AgRbO (I4/mmm), -0.5% biaxial strain in the (100) plane by WC -> V/N 24 A^3/atom [measured: unstrained AgRbO (I4/mmm): volume = 23.74 Å³/atom (diffraction)]
BaC2 (P6/mmm) by TPSS -> V/N 12 A^3/atom
InAgSeTe (I2_12_12_1), -2.4% biaxial strain in the (001) plane by PET-OMAD-S (machine-learned potential) -> V/N 30 A^3/atom
InGa4As5 (Imm2), +2% biaxial strain in the (001) plane by PBE -> V/N 25 A^3/atom
Nb3W (P4/mmm), +1.6% biaxial strain in the (100) plane by PW91 -> V/N 18 A^3/atom
ordered Sr0.5Ca0.5RuO3 (Imm2) by PBE (remark: doubtful) -> V/N 12 A^3/atom
Ba2CoWO6 (Fm-3m), +0.75% biaxial strain in the (001) plane by PBEsol -> V/N 13 A^3/atom [measured: unstrained Ba2CoWO6 (Fm-3m): volume = 13.33 Å³/atom (diffraction)]
InGaAl2O6 (R3) by PBEsol -> V/N 10 A^3/atom
ordered Sc0.5In0.5N (R-3m), -0.75% uniaxial strain along [0001] by PET-MAD-S 1.6 (machine-learned potential) -> V/N 12 A^3/atom
WMo3Te8 (Pm), -1% biaxial strain in the (001) plane by PBE+D3(BJ) -> V/N 24 A^3/atom
CuAu-I ordered In0.5Ga0.5As (P-4m2) by PBE+D3(BJ) -> V/N 26 A^3/atom
RuZrSi2 (P4/mmm) by PET-OMat-S (machine-learned potential) -> V/N 15 A^3/atom
SnSi11 (Cm) by GFN1-xTB (tight binding) -> V/N 23 A^3/atom
Fe2Pd4GeSi (P4/mmm) by LDA (remark: not the ground state) -> V/N 13 A^3/atom
1T-PdSe2 (P-3m1) by r2SCAN+rVV10 -> V/N 20 A^3/atom [measured: PdSe2 (Pbca): volume = 21.20 Å³/atom (diffraction)]
Ti3GeO8 (P3m1), -1% biaxial strain in the (11-20) plane by GFN1-xTB (tight binding) (remark: doubtful: the cells may differ in a second way, such as a distortion that only some of them made, so their differences needn't come from the stated change) -> V/N 20 A^3/atom
Sn2MgO3 (P4mm) by LDA -> V/N 17 A^3/atom
HfGeO4 (I4_1md) by r2SCAN -> V/N 11 A^3/atom [measured: HfGeO4 (I41/a): volume = 10.34 Å³/atom (diffraction)]
Si2CGe (P3m1) by PET-OMat-S (machine-learned potential) -> V/N 15 A^3/atom
LaCo2GeSi (I4mm) by PBEsol -> V/N 16 A^3/atom
Hf2ZrTiO8 (P-42m), -1% uniaxial strain along [110] by MACE-MPA-0 (machine-learned potential) -> V/N 11 A^3/atom
ordered Y3In0.5Ga0.5N4 (C2/m) by MACE-MPA-0 (machine-learned potential) -> V/N 14 A^3/atom
Ba2MgCl4I2 (I4/mmm), at 1.5 GPa by PBE -> V/N 37 A^3/atom
InSc2YN4 (P2/m), +0.75% biaxial strain in the (001) plane by PBEsol -> V/N 12 A^3/atom